Computed values

In2Ga2ZnCuO8 in Pm, under uniaxial strain of +1% in the [010] direction; r2SCAN; distance from O to its farthest first-shell neighbor 2.220 Å; average lateral strain -0.400 %
TiW in P4/mmm; LDA; electronic density of states near the Fermi level (within about 0.4 eV) 1.502 states/eV per atom
Ba2MnTeO6 in Fm-3m; PBEsol; compression modulus 133 GPa
MgCrRh2 in P4/mmm; PBEsol; frequency of the lowest Γ-point optical mode (negative values denote imaginary frequencies) 142.6 cm^-1
MnSe (manganese monoselenide) in P-3m1, biaxially strained by +2% in the (0001) plane; HSE06; onset energy of strong light absorption (abs. coeff. 10/μm) 3.253 eV; optical reflectance for 589 nm light 19.78 %; optical constant n at 589 nm 2.602; extinction coefficient at 589 nm 0.000; optical constant n at 193 nm 2.181; extinction coefficient at 193 nm 1.210; vs experiment: unstrained MnSe (Fm-3m): refractive index 3.12 (at 589 nm)
SrGaSiH in P3m1, +2.4% biaxial strain in the (10-10) plane; PBE0; frequency of the lowest Γ-point optical mode (negative values denote imaginary frequencies) 116.2 cm^-1
C7H5AtO2 in P21; rVV10; frequency of the lowest Γ-point optical mode (negative values denote imaginary frequencies) 26.08 cm^-1
CsNiO2 in Cmcm, ferromagnetic; r2SCAN; lattice parameter along the a axis 5.326 Å; unit-cell parameter b 12.16 Å; c 5.390 Å; density 4.256 g cm⁻³; mean distance to the closest neighbouring atom 2.102 Å
Sc4Se4TeS in C2/m; r²SCAN+rVV10; density 4.382 g cm⁻³; mean distance to the closest neighbouring atom 2.654 Å; lattice parameter along the a axis 19.04 Å; unit-cell parameter b 3.884 Å; c 6.766 Å; β (conventional cell) 96.83 °
VPt3 in Pm-3m; SevenNet-0 (machine-learned potential); compression modulus 256 GPa
LaAuSnS3 in Cmcm; PET-OMat-S (machine-learned potential); frequency of the lowest Γ-point optical mode (negative values denote imaginary frequencies) -43.21 cm^-1
Pd5Cu4 in I4/mmm, +2% (100) biaxial strain, out-of-plane dimension fixed; EAM (force field); strain energy Es 11.59 meV/atom; mean biaxial stress (tension positive) 6.553 GPa
BaCr2O5 in Pmmn; r2SCAN; longitudinal wave velocity of the polycrystalline aggregate 5.173 km s⁻¹; polycrystalline transverse sound velocity 2.906 km s⁻¹; Debye temperature from elastic constants 398.8 K
Nb2W5 in R-3m, biaxially strained by -2% in the (11-20) plane; r2SCAN; average volume per atom 16.1 Å^3/atom
CaLaIrZn in Amm2; r2SCAN; electronic density of states near the Fermi level (within about 0.2 eV) 0.630 states/eV per atom; average electron speed at the Fermi level 3.687 10⁵ m/s
cubic lanthanum titanium trioxide in Pm-3m, under 8 GPa; PBEsol; electronic density of states near the Fermi level (within about 0.2 eV) 0.374 states/eV per atom
MoSnTe4 in Cmc21; mBEEF (remark: doubtful: it includes the strain energy of another functional's geometry); ΔEf -0.05 eV per atom
Ga2TeSe in P63mc, biaxially strained by +1.6% in the (0001) plane; HSE06@PBE; calculated lowest direct bandgap 0.697 eV; vs experiment: GaTe0.5Se0.5 (alloy, monoclinic, C2/m): band gap 1.8 eV (nanostructure, photoluminescence)
Y2PtPd3 in R-3m; rSCAN; electronic density of states near the Fermi level (within about 0.2 eV) 0.480 states/eV per atom
Hf4O4TeS3 in Amm2; HSE06+D3; average volume per atom 16.3 Å^3/atom
CdZn3S3Se in Cm; PBEsol; average volume per atom 21.4 Å^3/atom
LaH2Cl in R-3m; rev-vdW-DF2 (remark: without LO-TO splitting); top zone-centre optical mode 1134 cm^-1
PdNi3B2 in Fmm2; LDA; electronic density of states near the Fermi level (within about 0.2 eV) 0.577 states/eV per atom
Zr3Nb2C4 in C2/m; PET-MAD-S 1.6 (machine-learned potential); average volume per atom 13.6 Å^3/atom